Calculations on ordered AlSb₀.₂₅P₀.₇₅ (P-43m) (under uniaxial strain of -1% in the [001] direction) with GFN1-xTB (tight binding) yield an E(ε) − E(0) of 0.386 meV atom⁻¹ and a uniaxial stress (tension positive) of -0.557 GPa.

Calculations on NiSiAs (F-43m) with DFT-PBEsol yield an a of 5.631 Å, a crystal density of 6.015 g/cm³ and an avg. NN distance r_NN of 2.438 Å.

Calculations on ordered Hf₀.₅Zr₀.₂₅Ti₀.₂₅O₂ (P-42m) (+2.4% equibiaxial strain in (001), other strain components zero) with DFT (r2SCAN) yield a theoretical smallest valence-to-conduction band gap at the same k-point of 3.800 eV.

Calculations on Cu₂ZnSnS₄ (I-42m) ((100) plane strained biaxially by +1.6%) with RPBE yield a mean atomic volume of 22.0 Å³/atom. As measured, unstrained Cu2ZnSnS4 (I-4) has a volume of 20.02 Å³/atom (293 K, diffraction).

Calculations on Nb2O5 (Pbam) (+1% uniaxial strain along [010]) with revTPSS yield a m_e* of 1.02 m₀. Measurements on unstrained Nb2O5 (phase not stated) find an electron mass of 3 m_e (density-of-states).

Calculations on CoFe (R-3m) (external pressure of 7.5 GPa) with PET-OMat-S (machine-learned potential) yield a ΔH relative to the CsCl structure type of 78.78 meV atom⁻¹.

With DFT (LDA), we obtain for ordered In₀.₅Ga₀.₅N (Cm) a ΔH_f of -0.45 eV per atom.

Calculations on YAl3N4 (P3m1) with DFT-PBE yield a static dielectric constant ε_0 of 11.1.

With DFT-PBE, we obtain for In₂Au₂O₃Se₃ (C2) a ΔH_f of -0.46 eV per atom.

With DFT-PBEsol, we obtain for HfNbO₄ (R-3m) (at the lattice parameters of HfTiO₄) an avg. NN distance r_NN of 2.109 Å and an average distance from the Nb site to its 8 nearest neighbors of 2.113 Å.

Calculations on MnNb₂O₆ (P4₂/mnm) with SevenNet-l3i5 (machine-learned potential) (remark: without LO-TO splitting) yield a highest optical phonon frequency at Γ of 820 cm-1.

With DFT-PBEsol, we obtain for HfSn₃O₈ (Pmmm) ((010) plane strained biaxially by +4.5%) a mean atomic volume of 13.2 Å³/atom.

With rev-vdW-DF2, we obtain for Ca2N (R-3m) a ΔH_f of -0.90 eV per atom.

Calculations on CsPbClBr₂ (P4/mmm) with DFT (LDA) yield a m_e* of 0.17 m₀.

Calculations on a 2D sheet of ScFeCl₆ (+2% in-plane biaxial strain) with DFT-PBEsol yield an electron affinity χ of 6.64 eV.

With DFT (r2SCAN), we obtain for V₂WCN₂ (Pm) a ΔH_f of -0.69 eV per atom.

With optB88-vdW, we obtain for ordered Hf₀.₅Zr₀.₅Si₁.₅Ge₀.₅ (Cm) a DOS within ~0.4 eV of E_F of 0.298 states/eV per atom.

With DFT-PBE, we obtain for NdPt₅ (P6/mmm) (under uniaxial strain of +2% in the [0001] direction) a mean lateral strain ε_lat of -0.562 %.

Calculations on LaInGa (P-6m2) (+1.5% biaxial strain in the (10-10) plane, other dimensions held) with PBE+D4 yield a DOS within ~0.2 eV of E_F of 0.559 states/eV per atom and an average Fermi velocity of 4.938 10⁵ m/s.

Calculations on Pb₂Ga₂Te₅ (Cm) with SevenNet-l3i5 (machine-learned potential) (remark: without LO-TO splitting) yield a highest optical phonon frequency at Γ of 218 cm-1.

With PBE0@PBE, we obtain for ordered Cd₂P₃I₀.₅Cl₀.₅ (C2) ((010) plane strained biaxially by -0.8%) a theoretical smallest valence-to-conduction band gap at the same k-point of 2.912 eV.

Calculations on stishovite (SiO2) (P42/mnm) with PET-OMAD-S (machine-learned potential) yield a mean atomic volume of 7.9 Å³/atom. As measured, SiO2 (P42/mnm) has a volume of 7.77 Å³/atom (diffraction).

Calculations on hcp Pd (P63/mmc) (+1% biaxial strain in the (10-10) plane) with rev-vdW-DF2 yield a DOS within ~0.2 eV of E_F of 2.375 states/eV per atom, an average Fermi velocity of 2.456 10⁵ m/s and a mean in-plane stress (negative in compression) of 2.270 GPa.

With SevenNet-0 (machine-learned potential), we obtain for Pt₂BeAg (Fm-3m) (remark: without LO-TO splitting) a highest optical phonon frequency at Γ of 221 cm-1.